Computed values

## CrAgBaTe3 (P21/m, #11), (0 0 1) facet, 9.5 Å slab
HISS results
calculated E_gap: 0.00 eV

## GaZn2CuSr (Imm2, #44), (1 0 0) facet, 8.5 Å slab
HSE results
calculated E_gap: 0.00 eV

## Cd3BeS4 (I-42m, #121), (1 0 0) facet, 8.4 Å slab
HSEsol results
calculated E_gap: 1.55 eV

## YLaO2 (R-3m, #166), (11-20) facet, 13.4 Å slab
HSE12s results
calculated E_gap: 0.00 eV

## NbW2Mo (F-43m), (110) surface, 9.0 Å film
HSE results
calculated E_gap: 0.00 eV

## La5PSb4 (I4/mmm)
vdW-DF2 results
calculated E_gap: 0.00 eV

## Cu4Ta5Ge4 (I4/m, #87), (1 0 1) facet, 6.9 Å slab
HSE results
calculated E_gap: 0.00 eV

## V4W3Cr (P4/mmm)
HISS results
calculated E_gap: 0.00 eV

## LaBiO3 (P21/c), (010) surface, 9.5 Å film
HSE results
calculated E_gap: 3.75 eV

## InZn2Y8 (C2/m, #12), (1 1 0) facet, 14.4 Å slab
DFT-LDA results
calculated E_gap: 0.00 eV

## BiSbSeTe2 (R-3m, #166)
HSE06+D3(BJ) results
calculated E_gap: 0.49 eV

## AgMgCl3 (R-3, #148)
HISS results
calculated E_gap: 5.34 eV

## Ni3GeSi (P-6m2, #187), (11-20) facet, 9.5 Å slab
HSE results
calculated E_gap: 0.00 eV

## AgTi2 (I4/mmm, #139), (1 0 1) facet, 5.6 Å slab
GGA-PBEsol results
calculated E_gap: 0.00 eV

## ZnPtSr (P-6m2, #187), (11-20) facet, 10.8 Å slab
HSE12s+SOC results
calculated E_gap: 0.00 eV

## Cu4ScY5 (P4/mmm, #123), (1 1 0) facet, 9.7 Å slab
HSE results
calculated E_gap: 0.00 eV

## In6Mg2Sr (Immm, #71), (1 0 0) facet, 8.9 Å slab
TM results
calculated E_gap: 0.00 eV

## La2Co2Ge2N (C2/m)
DFT-LDA results
calculated E_gap: 0.00 eV

## Mo2Se3Te (P2/m, #10)
HSE06+D3 results
calculated E_gap: 1.23 eV
measured: Mo2Se3Te (alloy, P63/mmc): optical gap = 1.42 eV (1 layer, photoluminescence peak)

## AuMnO3 (P21/m, #11), (1 0 0) facet, 8.9 Å slab
HISS results
remark: not the ground state
calculated E_gap: 1.18 eV

## VCu3S2Te2 (Cmm2, #35)
SCAN0 results
calculated E_gap: 2.00 eV

## Sn2S3Te (Pmc21, #26), atomically thin sheet, number of layers: 1
DFT-LDA results
calculated E_gap: 0.00 eV

## ZnCd3S3Te (Cm, #8), (0 1 0) facet, 8.3 Å slab
EV93 results
calculated E_gap: 2.17 eV

## AuRbSeS2 (C2/c, #15), (0 0 1) facet, 13.7 Å slab
r2SCAN+D4 results
calculated E_gap: 1.94 eV